* hafnium palladium telluride (HfPd₂Te₆) (R3̄): BEEF-vdW calculated band gap 0.00 eV
* Zn₂MgCaBa₂Se₆ (C2/m): MVS calculated band gap 2.61 eV
* InAl3Sb4 (I-42m): HSE06 hybrid DFT calculated band gap 1.58 eV
* Cd₃Mg₂S₂Te₃ (Imm2): DD-r²SCANH calculated band gap 2.21 eV
* zinc-blende BeSe (F-43m), +3% shear strain between [001] and [110]: HSE06 hybrid DFT calculated band gap 3.40 eV; vs experiment: unstrained BeSe (F-43m): band gap = 4.2 eV
* strontium thorium bromide (SrThBr₆) (R3̄), biaxially strained by +2% in the (0001) plane, cell otherwise fixed: SCAN calculated band gap 4.43 eV
* FeRhCoSi (F-43m), +2% uniaxial strain along [001]: HSE12s calculated band gap 0.00 eV
* B₂PAs (P4̄m2), -1.2% uniaxial deformation along [100]: r2SCAN meta-GGA calculated band gap 1.15 eV
* perovskite ScLaO₃, +2.4% uniaxial deformation along [010], cell otherwise fixed: HSE06 hybrid DFT calculated band gap 5.82 eV; vs experiment: unstrained ScLaO3 (Pnma): band gap = 6.0 eV (onset of optical conductivity)
* 1T-ZrSe2 (P-3m1): sX-LDA calculated band gap 0.68 eV; vs experiment: band gap = 1.18 eV
* B1 MgSe: HSE06 hybrid DFT calculated band gap 2.66 eV; vs experiment: MgSe (zinc blende, F-43m): band gap = 4.05 eV (300 K)
* AgGeSiP3 (Cm): DFT (PBEsol) calculated band gap 0.00 eV
* In2AlAs2Sb (I-4m2), at 6 GPa: HSE06 hybrid DFT calculated band gap 1.25 eV
* cesium rubidium thallium bromide (CsRb₃TlBr₅) (P1): HSE12s calculated band gap 4.68 eV
* MgTaIr2 (I4/mmm): HISS calculated band gap 0.00 eV
* calcium cadmium hafnium oxide (CaCdHf₂O₆) (Imm2): MS0 calculated band gap 3.29 eV
* Hf-Pd-Au compound Hf₂PdAu₃ (P4mm): HSE06 hybrid DFT calculated band gap 0.00 eV
* sodium indium gallium telluride (Na₂InGaTe₄) (I4̄): r²SCAN+D3(BJ) calculated band gap 1.88 eV
* Ti₂HfGeO₈ (Cmmm): HSE06 hybrid DFT calculated band gap 3.48 eV
* CdHgSSe (R3m): N12-SX calculated band gap 0.74 eV
* magnesium lithium indium selenide (Mg₂LiInSe₄) (Cm): mTASK calculated band gap 2.81 eV
* BaCsN₃O₆ (R3): PBEsol+D3(BJ) calculated band gap 2.18 eV
* AcMgSiBr (R3̄m), lattice parameters set to MgAcGeBr values: HSE06+D3(BJ) calculated band gap 1.35 eV
* α-PbO (P4/nmm), +1.5% biaxial strain in the (110) plane: HSE06 hybrid DFT calculated band gap 2.06 eV; vs experiment: unstrained PbO (α, P4/nmm): band gap = 1.96 eV (direct)